DFT results

## TlInS<sub>2</sub>-II (R-3m, #166)
r2SCAN+rVV10 results
cell volume per atom: 23.8 Å³/atom
measured: volume 23.39 Å³/atom (diffraction)

## hexagonal MnNiGe (P6<sub>3</sub>/mmc, #194)
DFT (r2SCAN) results
cell volume per atom: 13.1 Å³/atom

## HfTi<sub>2</sub>O<sub>6</sub> (P-31m, #162)
r2SCANh results
cell volume per atom: 10.9 Å³/atom

## Ac<sub>2</sub>ThN<sub>2</sub>H<sub>4</sub> (I-4m2, #119)
r2SCANh results
cell volume per atom: 16.8 Å³/atom

## NaYTe<sub>2</sub> (Fd-3m, #227)
DFT (PBE) results
cell volume per atom: 31.9 Å³/atom

## KHgF3 (Pnma)
r2SCAN+rVV10 results
cell volume per atom: 16.9 Å³/atom
measured: KHgF3 (Cmmm): volume 17.15 Å³/atom (diffraction)

## Pd<sub>3</sub>Ge (I4/mcm, #140)
DFT (r2SCAN) results
cell volume per atom: 14.9 Å³/atom

## AcMnO<sub>3</sub> (Pm-3m, #221)
DFT (r2SCAN) results
cell volume per atom: 12.4 Å³/atom

## CsMoF4 (P4/mmm)
DFT (r2SCAN) results
cell volume per atom: 19.0 Å³/atom

## Cs2FeVF6 (Fm-3m)
r2SCAN+U results
cell volume per atom: 15.7 Å³/atom

## LiFe2F6 (Cmmm)
r2SCAN+U results
cell volume per atom: 11.4 Å³/atom
measured: LiFe2F6 (P42nm): volume 11.34 Å³/atom (diffraction)

## Li<sub>2</sub>BeO<sub>2</sub> (C2/c, #15)
DFT (r2SCAN) results
cell volume per atom: 7.7 Å³/atom

## BaOs<sub>4</sub>B<sub>4</sub> (P4<sub>2</sub>/n, #86)
DFT (PBE) results
cell volume per atom: 13.4 Å³/atom

## RhAsSe (Pca2<sub>1</sub>, #29)
DFT (r2SCAN) results
cell volume per atom: 17.7 Å³/atom

## CsCr2F6 (C2/m)
r2SCAN+U results
cell volume per atom: 16.0 Å³/atom

## Mg<sub>2</sub>FeAl<sub>3</sub>S<sub>8</sub> (Imm2, #44)
DFT (r2SCAN) results
cell volume per atom: 18.6 Å³/atom